{"compound": "1T-platinum diselenide", "space_group": "P-3m1", "method": "vdW-DF-cx", "DOS within ~0.2 eV of E_F [states/eV per atom]": 0.237}
{"compound": "As2PBr", "space_group": "P3m1", "method": "PET-OMat-S (machine-learned potential)", "remark": "doubtful: it includes the strain energy of another functional's geometry", "formation energy per atom [eV atom⁻¹]": 0.0}
{"compound": "4H hexagonal silver", "system": "P63/mmc before relaxation", "method": "PBEsol", "a [Å]": 2.872, "lattice constant c [Å]": 9.335, "crystal density [g/cm3]": 10.75, "average nearest-neighbour interatomic distance [Å]": 2.863, "minimum pair distance r_min around Ag sites [Å]": 2.863, "lab value": "a = 2.886, c = 10 Å (diffraction); Ag (cubic, Fm-3m): density 10.49 g/cm³"}
{"compound": "Ta5TiN3", "space_group": "Cm", "method": "MACE-MPA-0 (machine-learned potential)", "volume [Å³ per atom]": 13}